| Formula | Symmetry | System | Method | Remark | Result | expt. |
|---|---|---|---|---|---|---|
| FeCoNi | P3m1 | -3% strain applied along the [0001] axis | PBEsol | - | average lateral strain 0.841 % | - |
| CdIn2 | Fm-3m | - | PBE | doubtful | avg. Fermi velocity vF 12.63 10⁵ m/s | - |
| TiTa | P3m1 | at 1.5 GPa | PBEsol | - | cell parameter a 2.880 angstrom; lattice constant c 14.42 angstrom; density 11.01 g cm⁻³; average nearest-neighbor distance 2.862 angstrom; distance from tantalum to the closest atom in its first coordination shell 2.880 angstrom; largest Ta–ligand distance in the first coordination shell 3.015 angstrom | - |
| ordered TiGa0.5Al0.5 | Cmmm | +1.5% strain applied along the [010] axis | PBE | - | cell parameter a 5.602 angstrom; cell parameter along the b axis 8.182 angstrom; lattice constant c 2.811 angstrom; density 4.961 g cm⁻³; average nearest-neighbor distance 2.801 angstrom; distance from aluminum to the closest atom in its first coordination shell 2.801 angstrom | - |
| Nb6BiSb | Pm-3 | - | PBEsol | - | bulk elastic modulus 182 GPa | - |
| MnRhNiSn | F-43m | +3% biaxial strain in the (111) plane, other dimensions held | PET-OMat-S (machine-learned potential) | - | ΔE vs. the undeformed cell 27.18 meV per atom; mean in-plane normal stress in the tension-positive convention 9.047 GPa | - |
| Cs2PtAuO6 | Fm-3m | P = 20 GPa | PBEsol | - | electronic density of states near the Fermi level (within about 0.2 eV) 0.922 states/eV per atom | - |
| In3GaTeSe3 | P3m1 | P = 1 GPa | PET-OMat-S+D3(BJ) (machine-learned potential) | - | lowest optical phonon frequency at Γ (imaginary shown as negative) 20.02 cm⁻¹ | - |
| chalcopyrite MgSiAs2 | I-42d | - | PBE | without LO-TO splitting | top zone-centre optical mode 377 cm⁻¹ | - |
| H2CdO2 | P-3m1 | -1% biaxial strain in the (0001) plane | PBE+D3(BJ) | - | volume per atom 9.9 Å³/atom | unstrained H2CdO2 (Cm): volume 9.85 Å³/atom (diffraction) |
| Na3Bi2 | C2/c | -2.4% strain applied along the [100] axis | SevenNet-l3i5 (machine-learned potential) | - | volume per atom 31.5 Å³/atom | - |
| Pt6TiSi2 | P-6 | - | PET-OMat-S (machine-learned potential) | - | volume per atom 15.2 Å³/atom | - |
| Li2VNbO6 | R-3 | - | PBE | - | lowest optical phonon frequency at Γ (imaginary shown as negative) -353.0 cm⁻¹ | - |
| Er3Cr4Pd8 | Fm-3m | - | PBE | 4f levels left out | computed band gap on the k-point mesh, which may exceed the true gap (0 if below 0.1 eV) 0.00 eV | - |
| rhombohedral BFO | R3c | - | PBEsol | - | volume per atom 12.1 Å³/atom | volume 12.40 Å³/atom (10 K, diffraction) |
| ordered W0.5Mo0.5O3 | Pmm2 | +1.5% strain applied along the [001] axis | LDA | - | volume per atom 13.7 Å³/atom | - |
| In3P2As | Imm2 | - | LDA | without LO-TO splitting | top zone-centre optical mode 332 cm⁻¹ | - |
| MgCuO2 | P4mm | - | LDA | doubtful: it relaxed to a cell whose proportions differ from the given one's by over 8% | computed energy band gap 0.00 eV | - |
| Co3Mn | Pm-3m | -0.5% equibiaxial strain in (001) | PBE | doubtful | volume per atom 10.3 Å³/atom | - |
| Hf2Ti2VN5 | I4/mmm | - | PW91 | doubtful: it includes the strain energy of another functional's geometry | formation energy per atom -1.79 eV/atom | - |
| Fe4CSi3 | R3 | - | LDA | - | volume per atom 9.9 Å³/atom | - |
| In2PAs | P-4m2 | -2% biaxial strain in the (100) plane | GFN1-xTB (tight binding) | - | volume per atom 26.7 Å³/atom | - |
| Sr3BVO7 | P6_3mc | - | PBE+U | - | volume per atom 15.4 Å³/atom | - |
| ordered Cd0.5Zn0.5Sb2 | F222 | - | PBE | - | G_VRH 16.08 GPa; Young's modulus E in the Hill approximation 41.13 GPa; Voigt-Reuss-Hill Poisson ratio ν_VRH 0.279; longitudinal sound speed in the polycrystalline material 2.954 km s⁻¹; transverse elastic wave velocity in the polycrystal 1.636 km s⁻¹; Debye characteristic temperature from elastic data 173.4 K | - |
| RuCoNi2Si8 | P2/m | -3% equibiaxial strain in (001) | PET-OMat-S (machine-learned potential) | - | ΔE vs. the undeformed cell 10.98 meV per atom; mean in-plane normal stress in the tension-positive convention -4.327 GPa | - |
| SiO2 | I41/amd | - | PBE0 | - | computed smallest direct gap 9.671 eV | SiO2 (P42/mnm): optical gap 8.75 eV (single crystal, 290 K, optical absorption threshold) |
| MnFePt6 | P4/mmm | +1.6% biaxial strain in the (100) plane, other dimensions held | PBE | - | magnetic moment per atom 1.11 μB per atom | - |
| MnCoNi | P3m1 | +1.5% biaxial strain in the (0001) plane | WC | - | electronic density of states near the Fermi level (within about 0.2 eV) 1.535 states/eV per atom; avg. Fermi velocity vF 2.546 10⁵ m/s; spin polarisation near the Fermi level 2.99 %; highest spin moment of any atom 0.757 Bohr magnetons | - |
| Pb4SSeTe2 | P3m1 | - | r²SCAN | - | density 6.313 g cm⁻³; average nearest-neighbor distance 2.967 angstrom; cell parameter a 5.317 angstrom; lattice constant c 25.68 angstrom; average of the 4 shortest interatomic distances from the Pb site 3.056 angstrom | - |
| Li4ZrCO6 | C2 | - | PBEsol | - | volume per atom 10.8 Å³/atom | - |
| MgCdZn2S4 | P3m1 | - | PBE0@PBE | - | computed energy band gap 3.31 eV | - |
| In2Al2BN5 | R3m | - | rSCAN | - | computed energy band gap 0.65 eV | - |